RhCo [I41/amd], (110) surface, 5.1 Å film | HSE | net magnetic moment 1.7 μB/atom
BaVNiAs2 [I-4m2], (100) surface, 5.9 Å film | r²SCAN | net magnetic moment 0.3 μB/atom
monoclinic K$_2$RuBr$_6$ [C2/m] | vdW-DF | net magnetic moment 0.2 μB/atom
trigonal SrMnTeO$_6$(11$\bar{2}$0) surface [P312], 7.6 Å thick film | HSE12 | net magnetic moment 0.3 μB/atom
tetragonal Mn$_2$Co$_4$Ga$_2$C(101) surface [I4/mmm], 12.6 Å thick film | HSE (remark: doubtful: the cells may be in different spin or electronic states, so their differences needn't come from the stated change) | net magnetic moment 1.3 μB/atom
MnNi4Ge, (100) film, about 11 Å thick (on the ordered crystal's own axes) | r²SCAN | net magnetic moment 0.8 μB/atom
BaCaFeN2 [C2/m], (010) surface, 9.9 Å film | r²SCAN (remark: not the ground state) | net magnetic moment 0.6 μB/atom
MnCo3Al4 [P4/mmm], (110) surface, 4.0 Å film | r²SCAN | net magnetic moment 0.9 μB/atom
rhombohedral BaGdO$_2$ [R$\bar{3}$m] | MS1 | net magnetic moment 1.8 μB/atom
La2CoPtO6 [P21/c], (010) surface, 11.6 Å film | GGA-PBEsol | net magnetic moment 0.3 μB/atom
Co2Pt [I4/mmm], (110) surface, 7.4 Å film | r²SCAN | net magnetic moment 1.5 μB/atom
FeIrPt6(100) surface [I4/mmm], 7.7 Å film | HISS | net magnetic moment 0.8 μB/atom
LiTiSi$_2$O$_6$ clinopyroxene(001) surface [C2/c], 5.0 Å thick film | HSE | net magnetic moment 0.1 μB/atom
tetragonal CrBO$_4$(100) surface [I$\bar{4}$], 4.6 Å thick film | r²SCAN | net magnetic moment 0.2 μB/atom
monoclinic FePd$_2$Ni$_6$(001) surface [C2/m], 10.8 Å thick film | GGA-PBEsol | net magnetic moment 0.8 μB/atom
orthorhombic La$_3$IrO$_7$ [Cmcm] | GGA-PBEsol | net magnetic moment 0.2 μB/atom
SrRuFeO6 [P312] | PBEsol+SOC | net magnetic moment 0.4 μB/atom
tetragonal Nb$_2$MnSi$_2$ [P4/mbm] | GGA-PBEsol (remark: not the ground state) | net magnetic moment 0.5 μB/atom
full-Heusler Co$_2$MnGa | GGA-PBEsol | net magnetic moment 1.0 μB/atom; vs observed: saturation moment per atom 1.012 μB (L21 full Heusler (Cu2MnAl type), magnetometry)
tetragonal K$_2$MnCl$_4$Br$_2$ [I4/mmm] | LDA | net magnetic moment 0.3 μB/atom
tetragonal MnGaGe [P4/nmm] | LDA | net magnetic moment 0.5 μB/atom; vs observed: saturation moment per atom 0.5533 μB (4.2 K, saturation magnetization)
CdNiF4, (010) film, about 10 Å thick ({110} on the underlying tetragonal axes), with Cl for the outermost F | HSEsol | net magnetic moment 0.3 μB/atom
monoclinic MnPt$_2$Se$_6$ [C2/m], two-dimensional (2D) nanosheet, 1 ML | r²SCAN | net magnetic moment 0.3 μB/atom
orthorhombic Ti$_6$Nb$_3$Fe$_2$Co [Cmmm] | GGA-PBEsol | net magnetic moment 0.1 μB/atom